DFT results

* WMoZrN3 [Imm2, #44]: PBEsol+DMFT highest long-lived on-site d-electron moment in the paramagnetic (PM) phase 0.157 μB, largest instantaneous d-shell magnetic moment 1.687 μB, quasiparticle mass renormalisation 1.086
* Ga4SnTe7 [Pc, #7]: DFT (r2SCAN) average distance from the Te site to the atoms in its nearest-neighbour shell 2.641 Å
* CdCoMnSi [P4mm, #99], (100) in-plane biaxial strain of +2.4%: PET-OMat-S (machine-learned potential) strain energy 10.42 meV per atom, mean in-plane stress σ_∥ (positive = tensile) 4.909 GPa
* ScFe5 [P6/mmm], +1.5% shear strain between [1-100] and [11-20]: DFT (r2SCAN) mean NN distance 2.507 Å, smallest first-neighbour distance of iron 2.439 Å, distance from Fe to its farthest first-shell neighbor 2.482 Å
* carbon dioxide-III [Cmce, #64]: HSE06+D3 calculated smallest valence-to-conduction band gap at the same k-point 8.761 eV
* L12 Pd3Ti [Pm-3m, #221]: DFT (LDA) average volume per atom 14.1 Å3/atom; vs expt.: volume 13.94 Å³/atom (diffraction)
* iron monoxide [P63/mmc, #194]: DFT (PBEsol) (remark: doubtful) average volume per atom 11.1 Å3/atom; vs expt.: FeO (R-3m): volume 10.04 Å³/atom (12 K, diffraction)
* PbAgOBr [P4/nmm, #129]: rVV10 average volume per atom 26.9 Å3/atom